First-principles data

| compound | symmetry | case | lab value | theory | remark | cell volume per atom [Å3/atom] |
|---|---|---|---|---|---|---|
| Li2Bi2O2SSe | P4mm | - | - | SevenNet-l3i5+D3(BJ) (machine-learned potential) | - | 16.8 |
| cubic Nb₇Ru | Im3̄m | - | - | GFN1-xTB (tight binding) | - | 18.1 |
| C12H4P2Se2 | P-1 | at 2 GPa | - | r2SCAN+D3(BJ) | - | 12.7 |
| tetragonal Y₄Hf₃ | I4/mmm | - | - | PET-OMat-S (machine-learned potential) | - | 27.5 |
| monoclinic CuAl₆ | C2/m | at p = 10 GPa | - | DFT (r2SCAN) | - | 13.9 |
| hexagonal SrCuSn | P6₃/mmc | - | - | HSEsol | - | 26.7 |
| CdHg3S4 | R3m | - | - | Stillinger-Weber (force field) | - | 25.1 |
| Sc4AsSb2Bi | P2/m | - | - | DFT (PBEsol) | - | 23.7 |
| BaAuSn | P63/mmc | - | - | PET-OMat-S (machine-learned potential) | - | 33.0 |
| tetragonal CsNa₂VSe₄ | I4̄2m | - | - | DFT (r2SCAN) | - | 31.9 |
| monoclinic In₃Ga₅N₇Sb | Pm | - | - | DFT (r2SCAN) | - | 15.6 |
| rhombohedral Pb₂Sn₂MgS₅ | R3m | - | - | DFT (PBEsol) | - | 23.3 |
| Cs2MnCl5Br | I4mm | spins parallel | - | BLYP | - | 35.8 |
| tetragonal K₂Mg₂SbBi | P4mm | - | - | DFT (LDA) | - | 30.7 |
| TaRhAl5 | P4/mmm | - | - | SOGGA | - | 15.9 |
| mu-Nb₆Co₇ | - | - | - | DFT (r2SCAN) | - | 13.9 |
| tetragonal YPdAl₅ | P4/mmm | - | - | DFT (r2SCAN) | - | 18.2 |
| monoclinic CrRh₂Te₄ | C2/m | - | - | DFT (PBEsol) | - | 21.7 |
| monoclinic CsK₂Ag₃C₆ | C2/m | - | - | hybrid DFT (HSE06) | - | 27.2 |
| tetragonal TiV₅Cr₂ | I4/mmm | - | - | r2SCAN+rVV10 | doubtful: a missing or small moment may come from starting with too little spin, or none | 13.0 |
| TcPdO4 | P21/c | -1.5% biaxial strain in the (001) plane | - | DFT (r2SCAN) | - | 10.7 |
| trigonal RuNb₃C₂N₂ | P3m1 | - | - | r2SCAN+rVV10 | - | 11.1 |
| CdTiBr6 | R-3 | - | - | PET-OMAD-S (machine-learned potential) | - | 27.2 |
| tetragonal V₅Ru₄Ir | P4/mmm | - | - | PET-OMat-S (machine-learned potential) | - | 13.7 |
| NbHgI4 | C2/m | - | - | vdW-DF-cx | doubtful: it relaxed to a cell whose proportions differ from the given one's by over 8% | 33.7 |
| rhombohedral Pd₃Ni₃Ag₂AuSn₆ | R3 | - | - | r2SCAN+rVV10 | - | 17.8 |
| tetragonal WO3 | P4/ncc | +3.6% uniaxial strain along [100] | unstrained WO3 (P4/ncc): volume = 13.74 Å³/atom (diffraction) | r2SCAN-L | - | 14.0 |
| tetragonal Cu₂CdGeSe₄ | - | under biaxial strain of +2% in the (001) plane | - | PET-OMat-S (machine-learned potential) | - | 24.1 |
| Co6Ru | C2/m | - | - | DFT (PBEsol) | - | 10.9 |
| monoclinic Pt₂Ni₂GeSi₃ | Pm | - | - | DFT (LDA) | - | 13.5 |
| Sc6Bi2P | P-62m | - | - | SCAN+rVV10 | - | 22.1 |
| cubic FeIrMnGa | F4̄3m | - | - | DFT (PBEsol) | - | 12.9 |